Computed values

With DFT-r2SCAN, we obtain for Ge1 Na1 O4 Rh1 (P4_122) a theoretical density of 5.53 g/cm^3, an energy above the convex hull of competing phases of -4 meV/atom and a cohesive energy of 4.69 eV/atom.

Calculations on Be1 N2 Ti1 (P3m1) with DFT-PBE yield a net spin moment of 0.00 Bohr magnetons per atom.

With DFT-PBEsol, we obtain for Ba3 Er2 O6 (R-3c) (compare: mixture) (remark: 4f levels left out) a volume calculated with the PBEsol functional of 17.10 Å³/atom and a formation energy calculated with the PBEsol functional of -3.111 eV/atom.

With an optimally tuned hybrid (PBE-based, with a spin-orbit correction), we obtain for La1 O6 Ta1 Ti1 (C2) a calculated lowest direct band gap minus fundamental band gap from the optimally tuned hybrid of 0.14 eV.

Calculations on Co3 Hf1 (Pm-3m) with DFT-r2SCAN yield a mean atomic volume of 12.7 Å³/atom.

With r2SCAN+U, we obtain for H1 Mn3 O6 (Pmn2_1) a net spin moment of 1.00 Bohr magnetons per atom.

Calculations on Na2 Pd3 S4 (Immm) with DFT-r2SCAN yield a mean atomic volume of 19.3 Å³/atom.

Calculations on β-cobalt hydroxychloride with PBEsol+DMFT at 600 K, paramagnetic yield a largest unscreened (instantaneous) local moment along one axis within DMFT of 2.90 μ_B, a largest long-lived local moment along one axis in paramagnetic DMFT of 2.9 μ_B and a paramagnetic DFT+DMFT gap of 4.2 eV.

Calculations on Cs1 Lu1 O2 (I-42d) with DFT-r2SCAN yield a formation energy of -2.83 eV/atom.

Calculations on Ba1 Cu2 Se4 Zr1 (P2/c) with DFT-r2SCAN yield a calculated band gap E_g of 1.68 eV.

Calculations on ferric oxide (C2/c) with r2SCAN+U+rVV10 yield a mean atomic volume of 11.0 Å³/atom. As measured, Fe2O3 (R-3c) has a volume of 10.06 Å³/atom (diffraction).

Calculations on Ag1 Cu1 Zn2 (I4/mmm) with DFT-r2SCAN yield a formation energy of -0.03 eV/atom.

With DFT-r2SCAN, we obtain for potassium tetraperoxovanadate (I-42m) a first-step weight loss due to O2 release of 13.5 %.

With DFT-r2SCAN, we obtain for hollandite-type KMo4O8 (I4/m) a mean atomic volume of 11.2 Å³/atom.

With r2SCANh, we obtain for Ca1 Li1 P7 (P2_13) a formation energy of -0.51 eV/atom.

Calculations on Fe2 Mo1 Na2 O5 (P-1) with r2SCAN+U yield a maximum magnetic moment on an individual atom of 4.02 μ_B, a magnetization of 0.00 T and an energy of the lowest non-ferromagnetic order relative to the ferromagnetic state of -72 meV per magnetic atom.